* Cd(OH)2 (cadmium hydroxide) (Fdd2): r²SCAN+D4 calculated band gap 2.17 eV; vs experiment: Cd(OH)2 (P-3m1): band gap = 4.45 eV (nanostructure, 40 nm, optical absorption)
* Na4SrP2 (R-3m): LAK calculated band gap 1.81 eV
* HgZn2WN4 (Pmn21): r2SCAN calculated band gap 1.47 eV
* In2SbAs (P-4m2): HSE06+D3 calculated band gap 0.32 eV; vs experiment: InAs0.50Sb0.50 (alloy, zinc blende, F-43m): band gap = 0.11 eV (film, 5 K, magneto-infrared transmission)
* NH4ClO2 (P-421m): r²SCAN+D4 calculated band gap 3.32 eV
* Li5Ca2Zr3N7 (R3m): HSE06 calculated band gap 1.56 eV
* K3Ac2Ta3O12 (R-3): HSE06 calculated band gap 4.48 eV
* Co3V2O8 (cobalt orthovanadate) (C2/m): r²SCAN+U calculated band gap 2.41 eV
* Cs6Tl2Pb3Sn4 (P1): HSE06 calculated band gap 1.16 eV
* BaAl2Te4 (Ama2): HSE06 calculated band gap 2.44 eV
* CsAsO3 (Cmc21): DD-r²SCANH with spin-orbit coupling calculated band gap 7.86 eV
* OsSbP (P21/c): HSE06 calculated band gap 0.96 eV
* MnOF (P41212): r²SCAN+U calculated band gap 0.60 eV
* Ti2ClF5 (Amm2): r²SCAN+rVV10 calculated band gap 0.45 eV
* CsTlO2 (R-3m): an optimally tuned hybrid with spin-orbit coupling calculated band gap 2.48 eV
* AgSrLuTe3 (Cmcm): HSE06 calculated band gap 1.44 eV
* AgCuBr4 (P-1): HSE06 calculated band gap 0.15 eV
* HgSe (mercury selenide) (Pnma): optB86b-vdW calculated band gap 0.70 eV; vs experiment: HgSe (F-43m): band gap = 0.0 eV (zero-gap material)
* Tl2TiO3 (P21/m): PBE calculated band gap 2.16 eV
* NaSbSe2 (P-1): DD-r²SCANH with spin-orbit coupling calculated band gap 1.45 eV; vs experiment: NaSbSe2 (Fm-3m): band gap = 1.3 eV (298 K, approximate)
* KP2N3F2 (P31m): HSE06 calculated band gap 6.66 eV
* Rb2AuSb (Cmcm): PBE calculated band gap 1.13 eV
* SrIF (R-3m): HSEsol calculated band gap 4.09 eV
* BeV2O4 (Pnma): r2SCAN calculated band gap 0.20 eV